DFT results

- Sb2 Zn3 [C2/m]: DFT-PBEsol N(E) within ~0.2 eV of EF 0.043 states/eV per atom
- C12H12F4CuN2 [P-1]: rVV10 (remark: doubtful) reciprocal of the direction-averaged inverse hole effective mass 5.466 m0
- CaZrSiGeO7 [P1]: PET-OMat-S (machine-learned potential) average volume per atom 13.3 Å^3/atom
- Al1 C1 Cr1 Ti1 [P-3m1]: DFT-r2SCAN average volume per atom 12.3 Å^3/atom
- Ag2 Ba1 Si1 [R3m]: HISS N(E) within ~0.2 eV of EF 0.443 states/eV per atom, average Fermi velocity 4.331 10⁵ m/s
- Sc3RuCo2Ga3 [P-62m]: SevenNet-l3i5 (machine-learned potential) min. optical phonon freq. at Γ (imag. as negative) 78.82 cm-1
- Au5 Cu1 In2 [Pmm2]: DFT-PBEsol formation energy -0.12 eV/atom
- Ge3 Ru2 [C2/c]: optB88-vdW (remark: doubtful: it includes the strain energy of another functional's geometry) formation energy -0.11 eV/atom
- Cr1 O8 Rb1 Se2 [P-3]: DFT-r2SCAN calculated bandgap 2.77 eV
- Co1 Ni1 Pd2 [P-6m2]: EAM (force field) (remark: without LO-TO splitting) highest Γ-point phonon frequency 256 cm-1
- Mo6 Nb3 Ta1 W2 [Immm], at 6 GPa: SevenNet-0 (machine-learned potential) average volume per atom 16.3 Å^3/atom
- Fe2Co4AlIn [P4/nmm]: DFT-PBEsol N(E) within ~0.4 eV of EF 0.561 states/eV per atom, spin polarization P close to the Fermi level -21.84 %, max. atomic spin moment ms 2.811 Bohr magnetons
- Cr1 V4 [R-3m], [0001] axis strained by -3%, remaining dimensions unchanged: DFT-r2SCAN average distance from each atom to its closest neighbor 2.460 Å, shortest center-to-vertex distance in the V coordination polyhedron 2.419 Å, longest V–X distance (X = first-shell neighbor) 2.902 Å
- Cd1 Nb1 Pt2 [P4/mmm]: DFT-r2SCAN average volume per atom 16.7 Å^3/atom
- Mn1 Ru1 [Pm-3m], in the MnFe lattice: DFT-r2SCAN N(E) within ~0.2 eV of EF 0.462 states/eV per atom, average Fermi velocity 6.371 10⁵ m/s, spin polarization P close to the Fermi level 64.06 %, max. atomic spin moment ms 3.132 Bohr magnetons
- Mg1 O6 V2 Zr1 [R3], ferromagnetic (0001) planes stacked antiferromagnetically: HSE12 max. atomic spin moment ms 1.828 Bohr magnetons
- Ag1 C2 V5 [Immm]: PET-MAD-S 1.6 (machine-learned potential) min. optical phonon freq. at Γ (imag. as negative) 109.8 cm-1
- Cd5 Hg1 S5 Te1 [P3m1], at 2 GPa: PBE0 (remark: doubtful: the result may owe much to the strain of another method's geometry) calculated direct band gap 1.044 eV
- Al1 La2 O6 Sc1 [C2/m]: CAM-B3LYP average volume per atom 12.1 Å^3/atom
- Ca1 Lu2 O4 [Fd-3m]: DFT-PBEsol calculated bandgap 3.65 eV
- PdOF3 [C2/m]: DFT-HSE06 calculated bandgap 0.00 eV
- Ag8 Ti1 Zr1 [C2/m]: DFT-HSE06 average volume per atom 17.8 Å^3/atom
- orthorhombic WO3 [Pbcn], at 4 GPa: r2SCANh calculated direct band gap 2.767 eV [measured: WO3 (P21/c) at ambient pressure: smallest direct gap = 3.5 eV (direct optical gap, photoelectrochemical)]
- Y4Hf3Zr3O18 [Cm]: AM05 (remark: doubtful: it includes the strain energy of another functional's geometry) formation energy -3.34 eV/atom
- Fe1 O6 Ru1 Sr1 [P-31c], (0001) in-plane biaxial strain of -4.5%, no out-of-plane cell relaxation: DFT-r2SCAN mean biaxial stress (tension positive) -17.60 GPa
- Bi1 Ni1 Pd6 [P4/mmm]: DFT-HSE06 (remark: doubtful: it includes the strain energy of another functional's geometry) formation energy -0.29 eV/atom
- Y7Ni2TeSe [Imm2], +0.5% uniaxial strain along [001]: MACE-MPA-0 (machine-learned potential) average volume per atom 25.7 Å^3/atom
- PbZn2O3 [Immm], at 5 GPa: HSE06+BSE binding energy E_bind of the lowest momentum-direct exciton 0.321 eV, optical gap (lowest bright exciton) 2.639 eV, 589 nm refractive index with excitonic contributions included 2.776
- Co1 Mn1 Sn1 [I4mm]: AM05 N(E) within ~0.2 eV of EF 1.064 states/eV per atom, average Fermi velocity 2.592 10⁵ m/s, spin polarization P close to the Fermi level -51.75 %, max. atomic spin moment ms 3.054 Bohr magnetons
- VSiO2 [R-3m]: r2SCAN+SOC N(E) within ~0.2 eV of EF 0.619 states/eV per atom
- VPt2SSe5 [P3m1], on the lattice of TaPt2SSe5: r2SCAN+rVV10 net magnetization 0.13 Bohr magnetons per atom
- Au2 V1 [Cmcm], +1.2% isotropic strain within the (010) plane: DFT-HSE06 average volume per atom 17.3 Å^3/atom [measured: unstrained Au2 V1 (Cmcm): volume = 15.93 Å³/atom (diffraction)]